DFT results

HSE06 predicts that triclinic B4 Ga18 Gd1 N24 Y1 (space group #1) has a calculated bandgap of 3.4 eV.
r2SCAN predicts that rhombohedral Cr1 Ge1 S3 Se1 Tl1 (space group #148) has a calculated bandgap of 1.3 eV.
HSE06 gives MgZnTe2 (space group P-4m2) a calculated bandgap of 2.5 eV.
r2SCAN gives cubic Si3N4 a calculated bandgap of 4.0 eV. When it is measured, the band gap is 5.05 eV (γ, spinel, direct).
HSE06 predicts that rhombohedral Ag3 Bi2 K3 (space group #166) has a calculated bandgap of 1.5 eV.
vdW-DF3-opt2 predicts that Pb3Ta2S4 (space group R-3m) has a calculated bandgap of 0.0 eV.
HSE06 predicts that trigonal Be1 Se7 Te1 Zn7 (space group #156) has a calculated bandgap of 1.5 eV.
HSE06 gives Ag2Te3O8 (space group P-1) a calculated bandgap of 3.5 eV.
PBEsol gives cubic Hf3N4 (space group #220) a calculated bandgap of 1.0 eV. In experiments on it, the band gap is 2.05 eV (soft X-ray absorption and emission spectroscopy).
HSE06 gives PbCdI4 (space group Pnma) a calculated bandgap of 3.1 eV.
HSE06 gives Ba3GaN3 (space group Cmcm) a calculated bandgap of 1.5 eV.
r2SCAN gives tetragonal Ca1 Nd1 Ni4 P4 (space group #123) (remark: 4f levels left out) a calculated bandgap of 0.0 eV.
r2SCAN gives trigonal Hf2 O6 Zr1 (space group #162) a calculated bandgap of 4.0 eV.
r2SCANh predicts that monoclinic Ba6 Cu1 O24 Sn8 Sr1 (space group #8) has a calculated bandgap of 2.2 eV.
HSE06 gives orthorhombic Cs2 Lu4 Mg1 Te8 (space group #51) a calculated bandgap of 1.7 eV.
HSE06 predicts that trigonal In1 Mo1 O4 (space group #164) has a calculated bandgap of 4.1 eV.
G0W0 with spin-orbit coupling predicts that CdSeS (space group P213) has a calculated bandgap of 2.0 eV.
HSE06 predicts that cubic Mg1 O2 (space group #205) has a calculated bandgap of 6.4 eV. As measured, Mg1 O2 (Pa-3) has an optical gap of 4.41 eV (nanostructure, UV-Vis absorption).
HSE06 gives BaBi4Ti4O15 (space group Cmc21) a calculated bandgap of 4.1 eV. In experiments on it, the optical gap is 3.2 eV (orthorhombic Aurivillius, direct, UV-vis absorption).
r2SCAN predicts that orthorhombic Ga1 Ge1 Pt2 (space group #26) has a calculated bandgap of 0.0 eV.
HSE06+D3 predicts that tetragonal As1 In4 P3 (space group #121) has a calculated bandgap of 1.3 eV.
r2SCAN predicts that orthorhombic B12 Mg1 Si2 (space group #36) has a calculated bandgap of 2.1 eV.
r2SCANh predicts that monoclinic Ge11 O24 Pd1 (space group #5) has a calculated bandgap of 3.2 eV.
DD-r2SCANH with spin-orbit coupling gives PbCl2-type SnCl2 a calculated bandgap of 4.6 eV. In the lab, it shows a band gap of 3.9 eV.